formula	space group	system	lab value	functional	remark	result
CoI2	C2/m, #12	-	-	r2SCAN	-	net magnetic moment μ 0.00 μ_B/atom
Ba3SrCo4O12	Pm	spins ferromagnetic	-	PBE	-	density of states within about 0.4 eV of the Fermi energy 0.439 states/eV per atom; spin polarisation near the Fermi level -75.77 %; maximum spin magnetic moment on a single atom 0.799 Bohr magnetons
sillimanite (Al2O5Si)	-	+1.6% (100) biaxial strain	unstrained Al2O5Si (Pnma): band gap 9.1 eV (single crystal, XPS valence edge plus core-level electron energy loss onset)	PBEsol	-	calculated band gap 4.81 eV
Au5Cu	R32, #155	-	-	PBE+D3(BJ)	doubtful: it includes the strain energy of another functional's geometry	ΔEf 0.03 eV atom⁻¹
H6LuO6Y	P-6, #174	-	-	LAK	-	ΔEf -2.15 eV atom⁻¹
galena (PbS)	Fm-3m, #225	-	volume 26.06 Å³/atom (250 K, diffraction)	PBEsol	-	mean atomic volume 25.7 Å3/atom
Al	-	(110)-plane biaxial strain: -3.6%, cell clamped out of plane	-	PBE	-	average nearest-neighbor distance 2.752 Å; shortest Al–X distance (X in the first shell) 2.752 Å; largest Al–ligand distance in the first coordination shell 2.855 Å
GaN	-	+3.6% (0001) biaxial strain	unstrained GaN (wurtzite, P63mc): band gap 3.4 eV (optical)	PBEsol	-	calculated band gap 1.40 eV